PBEsol gives a nanosheet of VZrSe3Te a magnetic moment of 0.20 μ_B/atom.
Experiment gives NiGe (Pnma) a = 5.381, b = 3.428, c = 5.811 Å (on the paper's own axes). PBE gives MnP-type nickel monogermanide a lattice parameter a of 5.400 angstrom, a lattice constant b of 3.478 angstrom, a lattice constant c of 5.850 angstrom, a density of 7.938 g/cc, an average nearest-neighbor distance of 2.355 angstrom and a shortest Ni–neighbor distance in the first coordination shell of 2.355 angstrom.